Simulation summary

double perovskite Ca3WO6 / vdW-DF-cx / theoretical smallest direct gap: 3.338 eV
AlB2-type TaB2, (0001)-plane biaxial strain: -0.75% / PBEsol / cell volume per atom: 9.0 Å^3/atom; vs expt.: unstrained TaB2 (P6/mmm): volume 8.90 Å³/atom (diffraction)
Sn2Si2CGe3 [Amm2], +1.5% uniaxial strain along [010] / GFN1-xTB (tight binding) / cell volume per atom: 21.6 Å^3/atom
BeCdSeS [Pmm2] / SevenNet-l3i5 (machine-learned potential) / isotropic shear modulus μ (Hill approximation): 23.96 GPa / modulus of elasticity (Hill average): 63.77 GPa
SnSi6C7 [R3m] / GFN1-xTB (tight binding) / harmonic mean of the directional hole effective masses: 1.683 m0
MgCdSTe [R3m], +1% biaxial strain in (11-20), no Poisson relaxation / PBE / theoretical smallest direct gap: 0.692 eV
LaPt2GeSi [Pmm2] / PBEsol / N(E) within ~0.2 eV of E_F: 0.530 states/eV per atom
Ag2CO3 [C2/m] / vdW-DF-cx / theoretical energy band gap: 0.19 eV; vs expt.: Ag2CO3 (monoclinic, P21/m): band gap 2.5 eV
Sc3Si2N3O4 [I-4m2], at 2.5 GPa / LDA / theoretical energy band gap: 1.37 eV
GeSiC2 [R3m], at 1.5 GPa / PBE+D3(BJ) / a: 3.148 Å / length of lattice vector c: 16.43 Å / ρ: 4.407 g cm⁻³ / mean nearest-neighbor separation: 1.902 Å / minimum first-shell distance around Ge: 1.938 Å / maximum distance from Ge to its first-shell neighbors: 1.938 Å
BaSrFeBiO6 [F-43m], at 4 GPa / optB86b-vdW (remark: not the ground state) / highest spin magnetic moment among all atomic sites: 2.409 μB
AgAuSSe [R3m] / r²SCAN / formation energy from the elements: 0.10 eV atom⁻¹
Ta2Nb2CN3 [I4/mmm], at 10 GPa / SCAN / theoretical energy band gap: 0.00 eV
Hf3Ti2Se6Te4 [P3m1] / PBE+D3(BJ) / cell volume per atom: 24.6 Å^3/atom
Ni-Fe compound NiFe [R-3m], -0.5% [0001] uniaxial strain / PBEsol / net magnetization: 1.57 μ_B/atom; vs expt.: unstrained Fe0.5Ni0.5 (alloy, Fm-3m): saturation moment per atom 1.69 μB (experimental value quoted from Swartzendruber et al.)
SnGeTe2 [C2/m], (100)-plane biaxial strain: +1.5% / r²SCAN / cell volume per atom: 30.2 Å^3/atom
AsSbSeTe2 [R3m] / vdW-DF-C09 / cell volume per atom: 28.5 Å^3/atom
Ba3Ti2SnO9 [Cmmm], -3% biaxial strain in the (001) plane / PBE / maximum distance from Ti to its first-shell neighbors: 2.092 Å / lattice strain perpendicular to the (001) planes: 2.351 %
Lu2SbBi [R-3m] / SCAN / N(E) within ~0.2 eV of E_F: 0.140 states/eV per atom
tantalum tungsten nitride (TaWN2) [Pmm2], (100)-plane biaxial strain: -3% / PET-OMat-S (machine-learned potential) / cell volume per atom: 10.3 Å^3/atom
monoclinic GaAlO3 [C2/m], (001)-plane biaxial strain: -2% / vdW-DF2 / harmonic mean of the directional hole effective masses: 2.829 m0
WMoS3Se [P3m1], (0001)-plane biaxial strain: -3% / GW (G0W0@PBEsol) / theoretical energy band gap: 1.27 eV
Sn4Se3S [Pm-3m] / PBE / cell volume per atom: 27.1 Å^3/atom
YTaO4 [P-4m2] / r²SCAN / harmonic mean of the directional hole effective masses: 1.422 m0